{"compound": "Sc2AsPO6", "space_group": "R3m", "method": "DFT-HSE06", "atomic volume [Å³/atom]": 14}
{"compound": "In2Al3Ga3P6Sb2", "space_group": "Cm", "method": "DFT-r2SCAN", "atomic volume [Å³/atom]": 24}
{"compound": "AuAlS2", "space_group": "I-42d", "method": "DFT-PBEsol", "atomic volume [Å³/atom]": 20}
{"compound": "LaMnSbO6", "space_group": "P312", "method": "rVV10+U", "atomic volume [Å³/atom]": 14}
{"compound": "Ag", "space_group": "Fm-3m", "system": "-0.75% biaxial strain in the (111) plane", "method": "MACE-MPA-0 (machine-learned potential)", "atomic volume [Å³/atom]": 18, "experimental value": "unstrained Ag (Fm-3m): volume 16.87 Å³/atom (diffraction)"}
{"compound": "MnPd", "space_group": "P4/mmm", "system": "(001) in-plane biaxial strain of +1%", "method": "DFT-r2SCAN", "remark": "not the ground state", "atomic volume [Å³/atom]": 15, "experimental value": "unstrained MnPd (P4/mmm): volume 14.84 Å³/atom (diffraction)"}
{"compound": "Ca3YNP2", "space_group": "Immm", "system": "+1.5% uniaxial strain along [001]", "method": "PET-OMat-S+D3(BJ) (machine-learned potential)", "atomic volume [Å³/atom]": 22}
{"compound": "CsScS2", "space_group": "P63/mmc", "method": "DFT-r2SCAN", "atomic volume [Å³/atom]": 26}
{"compound": "Zn3CdGa2N2O4", "space_group": "P1", "system": "uniaxial strain ε = +0.75% along [100]", "method": "DFT-PBEsol", "atomic volume [Å³/atom]": 12}
{"compound": "TiNb2WCo2", "space_group": "I4mm", "system": "(001) in-plane biaxial strain of -1.5%", "method": "HISS", "atomic volume [Å³/atom]": 14}
{"compound": "InTaO4", "space_group": "Cmcm", "system": "(001) in-plane biaxial strain of -1.6%", "method": "DFT-HSE06", "atomic volume [Å³/atom]": 15, "experimental value": "unstrained InTaO4 (P2/c): volume 11.98 Å³/atom (diffraction)"}
{"compound": "FeSeO", "space_group": "P2_1/c", "system": "(100) in-plane biaxial strain of -2.4%", "method": "DFT-r2SCAN", "atomic volume [Å³/atom]": 12}
{"compound": "Zr3Ni4Sb2As2", "space_group": "I-42m", "method": "MACE-MPA-0 (machine-learned potential)", "atomic volume [Å³/atom]": 19}
{"compound": "wurtzite ZnS", "space_group": "P6_3mc", "system": "(11-20) in-plane biaxial strain of +1.5%", "method": "CHGNet 0.3.0 (machine-learned potential)", "atomic volume [Å³/atom]": 21, "experimental value": "unstrained ZnS (P63mc): volume 19.81 Å³/atom (diffraction)"}
{"compound": "Al3NbW2Ag2", "space_group": "Pmm2", "system": "at 3 GPa", "method": "DFT-r2SCAN", "atomic volume [Å³/atom]": 16}
{"compound": "Cu2Al2SiGeSe8", "space_group": "C2", "method": "DFT-r2SCAN", "atomic volume [Å³/atom]": 24}
{"compound": "Ba4NiAgO8", "space_group": "Cmmm", "system": "-1% uniaxial strain along [100]", "method": "DFT-r2SCAN", "atomic volume [Å³/atom]": 15}
{"compound": "FeB-type HfSi", "space_group": "Pnma", "method": "MS-PBEl", "atomic volume [Å³/atom]": 17, "experimental value": "volume 16.97 Å³/atom (diffraction)"}
{"compound": "Sc2Ti2BiSb", "space_group": "I4mm", "method": "DFT-PBEsol", "atomic volume [Å³/atom]": 21}
{"compound": "ErTiSi", "space_group": "P4/nmm", "system": "(110) in-plane biaxial strain of +2.4%", "method": "DFT-r2SCAN", "remark": "doubtful: the cell isn't fully relaxed", "atomic volume [Å³/atom]": 21}
{"compound": "MgMnRh2", "space_group": "R-3m", "method": "HSEsol", "atomic volume [Å³/atom]": 14}
{"compound": "VWMoMn", "space_group": "F-43m", "method": "DFT-PBEsol", "atomic volume [Å³/atom]": 14}
{"compound": "SbB3N4", "space_group": "Cm", "method": "DFT-PBEsol", "atomic volume [Å³/atom]": 10}
{"compound": "SnZnS2", "space_group": "P-3m1", "method": "DFT-PBEsol", "atomic volume [Å³/atom]": 20}